When Nb (niobium) (space group Fddd, #70) is calculated with MEAM (force field) (remark: doubtful: it relaxed to a cell whose proportions differ from the given one's by over 8%), the lowest optical phonon frequency at Γ (imaginary shown as negative) is 75.05 cm⁻¹. When Cu2InGaTe4 (space group I-4, #82) (P = 8 GPa) is calculated with GGA-PBEsol, the cell volume per atom is 25.1 Å³/atom. When SrPdSi (space group P63/mmc, #194) is calculated with PET-MAD-S 1.6 (machine-learned potential) (remark: without LO-TO splitting), the top zone-centre optical mode is 311 cm⁻¹. We ran GGA-PBEsol on Sc3FeRh2 (space group P4/mmm, #123) and found that its enthalpy of formation is -0.69 eV per atom. We ran PET-OMat-S (machine-learned potential) on Lu3SeP2 (space group Immm, #71) and found that its enthalpy of formation is -1.69 eV per atom. When HfCoGa5 (space group P4/mmm, #123) is calculated with HSE06, the enthalpy of formation is -0.32 eV per atom. When Ga2Se5 (space group I4/m, #87) is calculated with r²SCAN (remark: without LO-TO splitting), the top zone-centre optical mode is 293 cm⁻¹. When VCo3Al2 (space group P4/mmm, #123) ([001] axis strained uniaxially by -1.2%) is calculated with PET-OMat-S (machine-learned potential), the strain energy is 0.668 meV per atom and the uniaxial stress (tension positive) is -1.586 GPa. We ran PBEsol0 on SrCaSi (space group F-43m) and found that its lowest optical phonon frequency at Γ (imaginary shown as negative) is 161.3 cm⁻¹. We ran HSE06 on YAl2 (yttrium dialuminide) (space group P6/mmm, #191) (+2% (0001) biaxial strain, out-of-plane dimension fixed) and found that its lowest optical phonon frequency at Γ (imaginary shown as negative) is 155.8 cm⁻¹. We ran GGA-PBEsol on TiGaB (space group P-6m2) (+0.5% biaxial strain in the (0001) plane) (remark: without LO-TO splitting) and found that its top zone-centre optical mode is 627 cm⁻¹. We ran HSE06 on NaFeS3 (space group R-3, #148) and found that its cell volume per atom is 19.0 Å³/atom. When Ti4InC2As (space group P-6m2) is calculated with GGA-PBEsol, the cell volume per atom is 13.8 Å³/atom. We ran LDA on Ca2Si3 (space group C2/m) (remark: doubtful) and found that its mean density of states in a window of roughly ±0.2 eV centred on E_F is 0.395 states/eV per atom. We ran GGA-PBEsol on BeMgGeTe4 (space group I-4, #82) and found that its C13 is 29.09 GPa, its C33 is 50.81 GPa, its C44 is 25.34 GPa, its isotropic Poisson ratio (VRH) is 0.281, its speed of sound (longitudinal, polycrystalline) is 3.348 km/s and its polycrystalline shear wave velocity is 1.846 km/s. We ran GFN1-xTB (tight binding) on Al4P2AsSb (space group Amm2, #38) (ε_biax = -1.5% in the (001) plane) and found that its cell volume per atom is 21.9 Å³/atom. We ran r²SCAN on Al4P3As (space group P-4m2) (+1.6% uniaxial strain along [100], other dimensions held) and found that its strain energy is 2.690 meV per atom and its uniaxial stress (tension positive) is 2.540 GPa. We ran rVV10 on Hf3S2Se3Te (space group Cm, #8) and found that its enthalpy of formation is -1.14 eV per atom. When VMoC2 (space group R3m, #160) is calculated with HSE12s, the mean density of states in a window of roughly ±0.2 eV centred on E_F is 0.384 states/eV per atom, the ⟨v_F⟩ is 4.567 10⁵ m/s, the Voigt–Reuss–Hill shear modulus is 239.9 GPa, the E_Hill is 593.8 GPa, the C11 is 679.8 GPa and the C12 is 181.0 GPa. When RaPbSO6 (space group P312, #149) is calculated with PET-MAD-S 1.6 (machine-learned potential) (remark: without LO-TO splitting), the top zone-centre optical mode is 692 cm⁻¹. When Li2CdI4 (space group P-42m) is calculated with r2SCAN+D3(BJ)-ATM, the lowest optical phonon frequency at Γ (imaginary shown as negative) is 39.39 cm⁻¹, the mean electronic dielectric constant ε_∞ is 3.559, the polarization-averaged long-wavelength refractive index is 1.886 and the signed birefringence (n_ε − n_ω) is -0.002. When SiCl3 (space group R-3, #148) is calculated with optPBE-vdW, the calculated E_g (direct) is 5.063 eV. When Ca4Rh2NiPdZn2 (space group Cm, #8) is calculated with HSE06, the enthalpy of formation is -0.52 eV per atom. We ran PET-OMat-S (machine-learned potential) on YNbGe (space group P4/nmm, #129) and found that its cell volume per atom is 21.4 Å³/atom. When Sn2TiS3Se3 (space group P3m1) is calculated with HSE06+D3(BJ), the calculated band gap is 0.89 eV. When GaAs (gallium arsenide) (space group P63/mmc, #194) is calculated with r²SCAN, the cell volume per atom is 19.1 Å³/atom. Measurements on GaAs (F-43m) find a volume of 22.59 Å³/atom (diffraction). We ran r2SCAN+D3(BJ)-ATM on CsMgH2F (space group P4/mmm) and found that its harmonic average of the effective mass of holes over crystal directions is 0.655 m_e. We ran optB86b-vdW on Ga4BSb5 (space group R3m) and found that its calculated band gap is 0.00 eV. We ran MACE-MPA-0 (machine-learned potential) on GaAl5N5P (space group P3m1, #156) (remark: without LO-TO splitting) and found that its top zone-centre optical mode is 778 cm⁻¹. We ran MACE-MPA-0+D3(BJ) (machine-learned potential) on Te4O4SeS3 (space group Cm) and found that its B_0 is 32 GPa. When C2CdN2S2 (space group P21/c) is calculated with rVV10, the enthalpy of formation is 0.04 eV per atom. When C2CdN2S2 (phase not stated) is measured, the formation enthalpy is 12.43 kcal/mol (298 K). When Ca4Sc4Ga2O13 (space group I-42m, #121) is calculated with CAM-B3LYP, the calculated band gap is 8.04 eV.